First-principles data

NiNb3 in Pm-3n by r2SCAN → E_form -0.07 eV atom⁻¹
GaCo4Fe3 in P-4m2 by r2SCAN → E_form -0.08 eV atom⁻¹
Ga2SiSe in I-42d by r2SCAN → E_form -0.31 eV atom⁻¹
HfZr3N4 in R-3m by r2SCAN → E_form -1.93 eV atom⁻¹
Y4ZnGa3 in Imm2 by revTPSS → E_form -0.62 eV atom⁻¹
B2CS in I-42d by r2SCAN+rVV10 → E_form -0.26 eV atom⁻¹
In3NbTi4 in P4/mmm by r2SCAN+rVV10 → E_form -0.26 eV atom⁻¹
Cu2Ni5Nb in I4/mmm by r2SCAN → E_form -0.11 eV atom⁻¹
Ag2ZnGeTe4 in I-4 by r2SCAN → E_form -0.22 eV atom⁻¹
Zr2B3 in Cmcm by r2SCAN → E_form -0.93 eV atom⁻¹
HfRu in Fd-3m by r2SCAN → E_form -0.12 eV atom⁻¹ [lab value: HfRu (Pm-3m): formation enthalpy -184 kJ/mol (by calorimetry)]
ThGeO4 in I41/a by r2SCAN → E_form -3.01 eV atom⁻¹